{"formula": "aragonite-type NdBO3", "xc": "r²SCAN", "remark": "4f levels left out", "calculated band gap E_g [eV]": 5.24}
{"formula": "Cr-Mn-Fe compound Cr6MnFe", "sg": "P4/mmm, no. 123", "xc": "r²SCAN", "N(E_F) [per eV per atom]": 0.36}
{"formula": "Mg4CuIn3", "sg": "P4/mmm", "xc": "r²SCAN", "ω_p [eV]": 8.10, "root-mean-square Fermi velocity [×10⁵ m/s]": 12.1, "ρλ [×10⁻¹⁶ Ω m²]": 9.71, "smallest principal plasma frequency [eV]": 7.42, "largest principal plasma frequency [eV]": 8.42, "resistivity scaling figure of merit ρλ for the best axis [×10⁻¹⁶ Ω m²]": 9.25}
{"formula": "yttrium iridium boride Y2Ir5B2", "sg": "R-3m, no. 166", "xc": "r²SCAN", "reflectivity for light of wavelength 450 nm [%]": 54, "reflectivity for light of wavelength 550 nm [%]": 59, "reflectivity for light of wavelength 633 nm [%]": 57, "reflectivity for light of wavelength 650 nm [%]": 56}
{"formula": "KTlGeSe3", "sg": "C2/m, no. 12", "xc": "r²SCAN+rVV10", "calculated band gap E_g [eV]": 1.47}
{"formula": "Ba3Sc2H2O5", "sg": "I4/mmm, no. 139", "xc": "r²SCAN", "valence-band hole effective mass within the ab plane [m0]": 1.5, "c-axis hole effective mass [m0]": 12}
{"formula": "Ni-Pt compound Ni2Pt3", "sg": "R-3m, no. 166", "xc": "r²SCAN", "ω_p [eV]": 6.47, "root-mean-square Fermi velocity [×10⁵ m/s]": 6.99, "ρλ [×10⁻¹⁶ Ω m²]": 8.64, "smallest principal plasma frequency [eV]": 2.15, "largest principal plasma frequency [eV]": 7.78, "resistivity scaling figure of merit ρλ for the best axis [×10⁻¹⁶ Ω m²]": 6.08}
{"formula": "barium silver arsenide BaAg3As2", "sg": "C2/m, no. 12", "xc": "r²SCAN", "number of 4p electrons per arsenic atom in filled states": 4.3, "centroid of the occupied As 4p PDOS (E_F = 0) [eV]": -2.91}
{"formula": "211 MAX phase Nb2AlC", "xc": "r²SCAN", "interband part of Im ε(ω) at a photon energy of 0.5 eV": 23, "interband part of Im ε(ω) at a photon energy of 0.75 eV": 21, "interband part of Im ε(ω) at a photon energy of 1 eV": 20, "interband part of Im ε(ω) at a photon energy of 1.25 eV": 19, "interband part of Im ε(ω) at a photon energy of 1.5 eV": 19, "interband part of Im ε(ω) at a photon energy of 2 eV": 16}
{"formula": "Hf-V-Mn compound HfVMn4", "sg": "R3m, no. 160", "xc": "r²SCAN", "net magnetization [μ_B/atom]": 0.65}
{"formula": "ordered W0.375Mo0.625", "sg": "Pmm2, no. 25", "xc": "r²SCAN", "average Bader charge of W [e]": -0.08, "average Bader charge of Mo [e]": 0.05}
{"formula": "Y-Ti-Rh compound YTi2Rh3", "sg": "P4/mmm, no. 123", "xc": "r²SCAN", "remark": "metallic, and in good metals electrons carry most of the heat", "κ_e (Wiedemann–Franz, 300 K) [W m-1 K-1]": 15, "Pugh's ductility index (B/G)": 2.94, "speed of longitudinal sound waves [km s⁻¹]": 5.31, "transverse speed of sound [km s⁻¹]": 2.57, "mean sound velocity v_m [km s⁻¹]": 2.89, "T_D [K]": 338, "lower limit of lattice thermal conductivity [W m-1 K-1]": 0.90}
{"formula": "neptunium ruthenium germanide Np4Ru7Ge6", "sg": "Im-3m, no. 229", "xc": "r²SCAN", "average Bader charge of Np [e]": 1.43, "average Bader charge of Ru [e]": -0.53, "average Bader charge of Ge [e]": -0.33}
{"formula": "C4H18B2P2", "sg": "P21/c", "xc": "r²SCAN+rVV10", "E_form [eV per atom]": -0.19}
{"formula": "Y-Mg-Pd-In compound YMgPdIn", "sg": "F-43m, no. 216", "xc": "r²SCAN", "bare intraband plasma frequency ħω_p [eV]": 5.35, "lowest plasmon frequency [eV]": 11.74, "−ε_1/ε_2 at 633 nm": 0.62, "solar absorptivity of the opaque material [%]": 40, "light transmittance τ_v of a 10 nm layer [%]": 52, "average interband ε₂ between 800 and 2500 nm": 29}
{"formula": "Pd-Ag-Sn compound PdAg4Sn", "sg": "C2/m, no. 12", "xc": "r²SCAN", "ρλ along the worst axis [×10⁻¹⁶ Ω m²]": 13.2}
{"formula": "Tl2VBr2Cl4", "sg": "Immm, no. 71", "xc": "r²SCAN+U+rVV10", "volume per atom [Å^3/atom]": 26.5}
{"formula": "zinc titanium oxide Zn3Ti2O7", "sg": "Cmc21, no. 36", "xc": "HSE06", "calculated smallest direct gap [eV]": 4.30, "calculated band-gap energy (incl. SOC) [eV]": 4.24}
{"formula": "Ba-Mg-Sn compound BaMgSn6", "sg": "P4/mmm, no. 123", "xc": "r²SCAN", "N(E_F) [per eV per atom]": 0.55}
{"formula": "Sc6Pd7Al16", "sg": "Fm-3m", "xc": "r²SCAN", "N(E_F) [per eV per atom]": 0.49}
{"formula": "Y8GeSb5", "sg": "I-4, no. 82", "xc": "r²SCAN+rVV10", "E_form [eV per atom]": -1.17}
{"formula": "La4TiO4Se4", "sg": "C2/m, no. 12", "xc": "r²SCAN+SOC", "spin-orbit-induced spin splitting in the valence band [meV]": 0.00, "α (VB spin splitting) [eV Å]": 0.00, "conduction band spin-splitting energy [meV]": 0.00, "coefficient α of the linear-in-k spin splitting in the conduction band [eV Å]": 0.00}
{"formula": "hafnium zirconium oxide Hf2ZrO", "sg": "Cc, no. 9", "xc": "r²SCAN", "remark": "metallic, and in good metals electrons carry most of the heat", "κ_e (Wiedemann–Franz, 300 K) [W m-1 K-1]": 14, "Pugh's ductility index (B/G)": 1.96, "speed of longitudinal sound waves [km s⁻¹]": 4.80, "transverse speed of sound [km s⁻¹]": 2.64, "mean sound velocity v_m [km s⁻¹]": 2.95, "T_D [K]": 338, "lower limit of lattice thermal conductivity [W m-1 K-1]": 0.84}
{"formula": "calcium silver germanide Ca3AgGe3", "sg": "C2/m, no. 12", "xc": "r²SCAN", "ρλ along the worst axis [×10⁻¹⁶ Ω m²]": 208}
{"formula": "CsInCl2F2", "sg": "P4/mmm, no. 123", "xc": "r²SCAN+rVV10 shifted to the HSE06 gap", "n(0)": 1.62, "high-frequency relative permittivity": 2.63, "RI at 589 nm": 1.64, "Δn(λ → ∞)": 0.082, "birefringence value (Δn) at λ = 589 nm": 0.091, "V_d": 48}
{"formula": "Nb4CAs2", "sg": "Pbam", "xc": "r²SCAN", "elastic modulus c11 [GPa]": 327, "elastic modulus c12 [GPa]": 188, "elastic modulus c13 [GPa]": 134, "elastic modulus c22 [GPa]": 258, "elastic modulus c23 [GPa]": 93.9, "elastic modulus c33 [GPa]": 274}
{"formula": "bismuth copper hafnium sulfide BiCuHfS4", "sg": "Imma, no. 74", "xc": "HSE06", "calculated band gap E_g [eV]": 1.18}
{"formula": "BiAlSCl4", "sg": "I-4, no. 82", "lab value": "volume = 27.54 Å³/atom (diffraction)", "xc": "r²SCAN+rVV10", "volume per atom [Å^3/atom]": 27.3}
{"formula": "Co2CuGa3", "sg": "P4/mmm", "xc": "r²SCAN", "average Bader charge of Co [e]": -0.32, "average Bader charge of Cu [e]": -0.18, "average Bader charge of Ga [e]": 0.28}
{"formula": "RbTa(AsO4)2", "sg": "C2/m", "xc": "r²SCAN", "hole eff. mass (19° from [10−1]) [m0]": 2.9, "hole effective mass along [010] [m0]": 5.7, "hole eff. mass (17° from [101]) [m0]": 11}
{"formula": "Mg-Pd-Bi compound Mg2Pd2Bi", "sg": "P4/mbm, no. 127", "xc": "r²SCAN", "reflectivity for light of wavelength 450 nm [%]": 62, "reflectivity for light of wavelength 550 nm [%]": 72, "reflectivity for light of wavelength 633 nm [%]": 74, "reflectivity for light of wavelength 650 nm [%]": 73}
{"formula": "LaMgCoAl2", "sg": "P4/mmm", "xc": "r²SCAN", "absorption cross section per unit volume of a small sphere in water from 400 to 700 nm [μm²/μm³]": 12, "absorption cross section per unit volume of a small sphere in water from 700 to 1350 nm [μm²/μm³]": 4.8}